GGA-PBEsol run on PtPdF₆ in R3̄, no. 148, (112̄0) surface, 7.9 Å film finished: ionization energy = 7.81 eV
LDA (VWN) run on Cu₅Mn in P2/m, no. 10 finished: net magnetization = 0.59 Bohr magnetons per atom
HSE03 run on SnGe₂Te₃ in Cm, no. 8, (010) surface, 4.2 Å film finished: theoretical minimum vertical band gap = 0.977 eV
PBE+D3(BJ) run on ZrSnS4 in P2/m finished: ΔEf = -1.04 eV/atom
SevenNet-0 (machine-learned potential) run on Sn₃PbO₈ in Cmmm, no. 65 (remark: without LO-TO splitting) finished: highest Γ-point phonon frequency = 665 1/cm
optB88-vdW run on TiCl4 in P2/c finished: atomic volume = 24.4 Å³/atom [observed: TiCl4 (P21/c): volume = 29.62 Å³/atom (150 K, diffraction)]
GGA-PBEsol run on Co₃Fe in C2/c, no. 15, (001) surface, 8.1 Å film finished: E_vac − EF = 5.17 eV
LDA run on rhombohedral GeSe, sheet, 3 layers (remark: doubtful) finished: E_vac − EF = 4.00 eV [observed: GeSe (Pnma): work function = 5.27 eV (photoemission)]
GGA-PBEsol run on In₂CuAu₃ in P4mm, no. 99, (110) surface, 7.5 Å film finished: E_vac − EF = 4.57 eV
HSE06@PBE run on beta-Ga2O3 in C2/m, (100) surface, 17.7 Å film finished: theoretical minimum vertical band gap = 4.208 eV [observed: bulk Ga2O3 (β, C2/m): smallest direct gap = 4.9 eV (ARPES)]
r²SCAN run on A15 V3Si in Pm-3n (remark: doubtful) finished: near-Fermi-level density of states (DOS, window half-width ≈ 0.4 eV) = 1.095 states/eV per atom
WC run on NbS in P3̄m1, no. 164, Cᵢ⁰, 36-atom cell, Nb-rich (remark: doubtful: it includes the strain energy of another functional's geometry) finished: formation energy = 2.72 eV